Simulation summary

ordered Ba₀.₅Ca₀.₅AuP (space group P3̄m1, #164) by DFT (PBEsol) => cell volume per atom 22.4 Å3/atom
Zn₃WN₄ (space group I4̄2m, #121) by DFT (PBEsol) (remark: doubtful) => electron effective mass 0.64 m0
MgLaMn₂Al (space group I4̄m2, #119) by DFT (PBEsol) => net spin moment 0.42 μB per atom
LaLiSTe (space group R-3m), +0.75% biaxial strain in the (10-10) plane by r2SCAN+SOC => theoretical direct band gap 2.652 eV
EuZn2GaSi (space group I4mm) by DFT (PBEsol) => Debye temperature from elastic wave velocities 350.5 K
CuSCO3F3 (space group R-3) by HSE06+D3(BJ) => cell volume per atom 12.8 Å3/atom
LuLi5F8 (space group I-4m2) by r2SCAN+SOC => electron effective mass 0.73 m0
BaCuSnGe₂ (space group I4mm, #107) by LAK (remark: doubtful: it includes the strain energy of another functional's geometry) => energy relative to the composition-weighted average of BaCuSn₃ and BaCuGe₃ in their I4mm forms 21.48 meV per atom
A15 Ta₃Sn by DFT-LDA => density of states within about 0.2 eV of the Fermi energy 1.240 states/eV per atom
HfSiO4 (space group I41/amd), at 15 GPa by HSE06 hybrid DFT => theoretical direct band gap 7.502 eV
Mg₆AgZn (space group I4/mmm, #139) by PET-OMat-S (machine-learned potential) => elastic constant C44 33.79 GPa, VRH Poisson's ratio 0.297, longitudinal wave speed cL in a polycrystal 4.520 km/s, S-wave velocity of the polycrystalline material 2.431 km/s, Debye temperature from elastic wave velocities 295.0 K
ZnPbF₆ (space group R3̄, #148), ε_[11̄00] = +2%, uniaxial by PBE0+SOC => lowest zone-center optical phonon frequency (negative if imaginary) 81.38 cm⁻¹
Ti₂FeCoAl₈ (space group I4/mmm, #139) by r2SCAN meta-GGA => net spin moment 0.08 μB per atom
CaPdRuSi₂ (space group I4̄m2, #119) by r2SCAN meta-GGA (remark: without LO-TO splitting) => highest optical phonon frequency at Γ 406 cm⁻¹
YPtP (space group P6̄m2, #187) by WC+SOC => density of states within about 0.2 eV of the Fermi energy 0.393 states/eV per atom, average vF 5.280 10⁵ m/s
BaCuGa (space group P6̄m2, #187), cell parameters taken from BaPdGa by DFT (PBEsol) => density of states within about 0.2 eV of the Fermi energy 0.902 states/eV per atom, average vF 3.729 10⁵ m/s, Drude plasma frequency for light polarized along c 4.268 eV, ρ0λ averaged over transport directions 14.10 10⁻¹⁶ Ω m², ρλ figure of merit for basal-plane transport 16.61 10⁻¹⁶ Ω m², (ρλ)_c 10.82 10⁻¹⁶ Ω m²
B₃Sb₂P (space group Cmc2₁, #36) by r2SCAN+D3(BJ) => ΔHf 0.08 eV atom⁻¹
LiNb3O8 (space group C2/c) by DFT (PBEsol) => bulk modulus B 103 GPa
La₃Au₃SbAs₂H₃ (space group R3, #146) by DFT (PBEsol) => ΔHf -0.82 eV atom⁻¹
Ru₂N (space group P6₃/mmc, #194) by TM => density of states within about 0.2 eV of the Fermi energy 0.945 states/eV per atom
ScRh₃ (space group P6₃/mmc, #194) by DFT-LDA => ΔHf -0.60 eV atom⁻¹; vs lab value: ScRh3 (Pm-3m): formation enthalpy -207 kJ/mol (give or take 0.015, by direct synthesis calorimetry)
Cd6S5Te (space group Cm) by HSE06 hybrid DFT => theoretical direct band gap 1.156 eV
EuFeCoP₂ (space group I4̄m2, #119) by r2SCAN meta-GGA => cell volume per atom 15.4 Å3/atom
BeBiO₃ (space group R3, #146) by DFT (PBEsol) (remark: without LO-TO splitting) => highest optical phonon frequency at Γ 808 cm⁻¹
RhPt₄Au₄ (space group I4/mmm, #139) by HSE06 hybrid DFT => theoretical band gap 0.00 eV
Y2IrSi (space group Amm2) by HISS => density of states within about 0.2 eV of the Fermi energy 0.438 states/eV per atom, average vF 4.085 10⁵ m/s
NaLi₂VO₄ (space group I4̄2m, #121) by r2SCAN meta-GGA => electron effective mass 2.22 m0
lutetium tantalate (space group P2/c, #13), under uniaxial strain of +2.4% in the [010] direction, other dimensions fixed by DD-RSH-CAM => theoretical direct band gap 7.411 eV
Ga₃Al₃Sb₅As (space group P3m1, #156) by rSCAN => electron effective mass 0.14 m0
ordered In₀.₂₅Ga₀.₇₅As₀.₂₅Sb₀.₇₅ (space group Cm, #8), under 6 GPa by DFT (PBEsol) (remark: without LO-TO splitting) => highest optical phonon frequency at Γ 202 cm⁻¹
ScAlN2 (space group I41/amd), -4.5% biaxial strain in the (110) plane by r2SCAN meta-GGA (remark: without LO-TO splitting) => highest optical phonon frequency at Γ 796 cm⁻¹
Ni₃PdZn₄As₄ (space group P4̄3m, #215) by LAK => density of states within about 0.4 eV of the Fermi energy 0.364 states/eV per atom